ZrSi₂O₆ (C2) (-2% uniaxial strain along [100]) was studied in GGA-PBE, where its computed Eg^dir equals 5.399 eV. Within SevenNet-l3i5+D3(BJ) (machine-learned potential), Ge₂CO₆ (C2) (-1.6% biaxial strain in the (001) plane) is found to have a cell volume per atom of 11.1 Å^3/atom. Within PBE0@PBE, NaNbO₃ (Pm-3m) is found to have a computed Eg^dir of 4.954 eV. In the lab, NaNbO3 (Pbcm) shows a smallest direct gap of 4.45 eV (295 K, spectroscopic ellipsometry). Within GGA-PBE, KFeSe₂ (C2/c) is found to have a highest spin moment of any atom of 2.693 Bohr magnetons. In the lab, it shows an ordered moment of 3 μB (for Fe, moment perpendicular to chain). LuGaPAs (Pmm2) (-0.8% biaxial strain in the (010) plane) was studied in r²SCAN, where its computed Eg^dir equals 1.066 eV. ordered Ta₀.₇₅Nb₀.₂₅C (Cmmm) (+3% biaxial strain in the (001) plane) was studied in MACE-MPA-0 (machine-learned potential), where its cell volume per atom equals 11.7 Å^3/atom. Mn₆TeSe₅ (R32) was studied in GGA-PBE, where its enthalpy of formation equals -0.41 eV/atom. Within GGA-PBEsol, PtPdTe2Se2 (P3m1) (+3% uniaxial strain along [11-20]) is found to have a density of states N(E) averaged over approximately EF ± 0.4 eV of 0.379 states/eV per atom, a strain-induced change in total energy of 6.406 meV per atom and a uniaxial stress σ (positive in tension) of 3.205 GPa.